According to HSE06+D3, Ag2MgSnTe4 (I-4) has an enthalpy of formation of -0.3 eV/atom.

At the r2SCAN level, Ir3Ge7 (Im-3m) shows a shear modulus of elasticity of 100 GPa and an elastic modulus of 249 GPa.

According to G0W0 from r2SCAN (with r2SCAN's spin-orbit coupling added), CaRh2O4 (Pnma) has a calculated smallest direct gap from G0W0 with spin-orbit coupling of 2.31 eV and a calculated ΔE_g (direct minus fundamental, SOC-corrected G0W0) of 0.02 eV.

Measurements on Ca2BeSi2O7 (P-421m) find a volume of 11.50 Å³/atom (diffraction). According to r2SCAN, Ca2BeSi2O7 (P-421m) has an average volume per atom of 11 Å³ per atom.